First-principles data

| crystal | space group | method | volume [Å³/atom] | measured |
|---|---|---|---|---|
| GaNb3C | Cmcm, orthorhombic | r2SCAN | 14.9 | - |
| In5P3S3 | Cm, monoclinic | r2SCAN+rVV10 | 26.0 | - |
| Al3Mn | I4/mmm, tetragonal | r2SCAN | 14.4 | - |
| AlInTe3 | Cc, monoclinic | r2SCAN+rVV10 | 34.0 | - |
| InTi6Sb | Pm-3, cubic | PBEsol | 17.3 | - |
| zinc-blende GeSi | F-43m | r2SCAN | 21.3 | - |
| Ga2Ti6H | Fm-3m, cubic | r2SCAN | 14.4 | - |
| SrAs2O6 | P-31m, trigonal | r2SCAN+rVV10 | 12.3 | - |
| AuAs2 | Pa-3, cubic | r2SCAN | 20.4 | - |
| Th3Ge2 | P4/mbm, tetragonal | r2SCAN | 26.6 | volume = 26.51 Å³/atom (diffraction) |
| SrNi2As2 | I4/mmm | PBEsol | 17.1 | - |
| Fe2TiSi | Fm-3m | r2SCAN | 11.2 | - |
| Zr5YN6 | C2/m, monoclinic | r2SCAN | 12.4 | - |
| Ga3Ba2Ge | P-6m2, hexagonal | r2SCAN | 28.3 | - |
| W2N3 | Cm | r2SCAN | 10.9 | - |
| VPa2S6 | C2/m, monoclinic | r2SCAN+rVV10 | 20.2 | - |